Computed values

* tetragonal Al5InN6 (P4/mmm, tetragonal): PET-MAD-S 1.6 (machine-learned potential) atomic volume 9.2 Å^3/atom
* monoclinic SnSi2 (C2/m, monoclinic), +2% uniaxial strain along [001]: PBEsol atomic volume 24.1 Å^3/atom
* monoclinic Sc2AlGa3N6 (Cm, monoclinic), at 3 GPa: PBE atomic volume 10.0 Å^3/atom
* orthorhombic CuGeO2 (Cmc2_1, orthorhombic): SevenNet-l3i5 (machine-learned potential) atomic volume 12.3 Å^3/atom
* hexagonal LaGa2 (P6/mmm, hexagonal): revPBE atomic volume 24.9 Å^3/atom; vs measured: volume = 23.72 Å³/atom (293 K, diffraction)
* orthorhombic PbGe2SiO8 (Pmmm, orthorhombic): PBE atomic volume 10.6 Å^3/atom
* hexagonal YC6 (P6_3/mmc, hexagonal): MACE-MPA-0 (machine-learned potential) atomic volume 11.2 Å^3/atom
* orthorhombic TiNbRu4PtAl3 (Amm2, orthorhombic): PBE atomic volume 14.6 Å^3/atom
* hexagonal LaIr3Si2 (P6/mmm, hexagonal): vdW-DF atomic volume 17.8 Å^3/atom
* orthorhombic TaNb3Bi4 (Pmm2, orthorhombic): WC atomic volume 22.9 Å^3/atom
* orthorhombic germanium monosulfide: rev-vdW-DF2 atomic volume 20.9 Å^3/atom; vs measured: volume = 20.48 Å³/atom (diffraction)
* monoclinic CsAuBr2Cl (Cm, monoclinic): PBEsol atomic volume 31.8 Å^3/atom
* hexagonal Pb6Se5Te (P-6m2, hexagonal): PET-OMat-S (machine-learned potential) atomic volume 38.1 Å^3/atom
* zinc-blende SiGe (F-43m, cubic): WC atomic volume 21.6 Å^3/atom
* CaSO4 (F-43m): PBEsol atomic volume 25.3 Å^3/atom; vs measured: CaSO4 (Cmcm): volume = 12.63 Å³/atom (diffraction)
* Cu2GaAlTe4 (I-4), -0.5% biaxial strain in the (001) plane: PET-OMat-S (machine-learned potential) atomic volume 28.0 Å^3/atom
* monoclinic AlB5N4Sb2 (Cm, monoclinic): PBEsol atomic volume 13.8 Å^3/atom
* tetragonal Ba2ZrNbO6 (P4/mmm, tetragonal), -3% uniaxial strain along [001]: PET-MAD-S 1.6 (machine-learned potential) atomic volume 14.1 Å^3/atom
* cubic HfV3N4 (Pm-3m, cubic): WC atomic volume 9.4 Å^3/atom
* Ge3Sn (Cm): PET-MAD-S 1.6 (machine-learned potential) atomic volume 26.0 Å^3/atom
* tetragonal In2PAs (P-4m2, tetragonal): optB88-vdW atomic volume 27.9 Å^3/atom
* hexagonal RhCo3 (P-6m2, hexagonal), +3.6% uniaxial strain along [0001]: PBEsol atomic volume 11.5 Å^3/atom
* GaAl2Sb3 (Cm): PET-OMAD-S (machine-learned potential) atomic volume 28.9 Å^3/atom
* CoCrSi2 (P21): MACE-MPA-0 (machine-learned potential) atomic volume 11.6 Å^3/atom
* rhombohedral PbMgSeTe (R3m, rhombohedral): PET-OMat-S (machine-learned potential) atomic volume 28.1 Å^3/atom
* monoclinic niobium oxide diiodide (C2, monoclinic), -1% uniaxial strain along [001]: PBE+D3(BJ) atomic volume 26.6 Å^3/atom
* cubic Ba2ZnMoO6 (Fm-3m, cubic): RPBE atomic volume 14.1 Å^3/atom
* trigonal TaCSi (P3_212, trigonal): PET-OMat-S (machine-learned potential) atomic volume 12.3 Å^3/atom
* monoclinic Li2VNiS4 (C2/m, monoclinic): PBEsol atomic volume 14.7 Å^3/atom
* tetragonal strontium titanate: PBEsol atomic volume 11.8 Å^3/atom; vs measured: volume = 11.84 Å³/atom (diffraction)
* hexagonal CaCu5 (P6/mmm, hexagonal): PET-OMat-S (machine-learned potential) atomic volume 15.1 Å^3/atom
* NbW2CN2 (Cm), -0.75% biaxial strain in the (001) plane: rev-vdW-DF2 atomic volume 10.4 Å^3/atom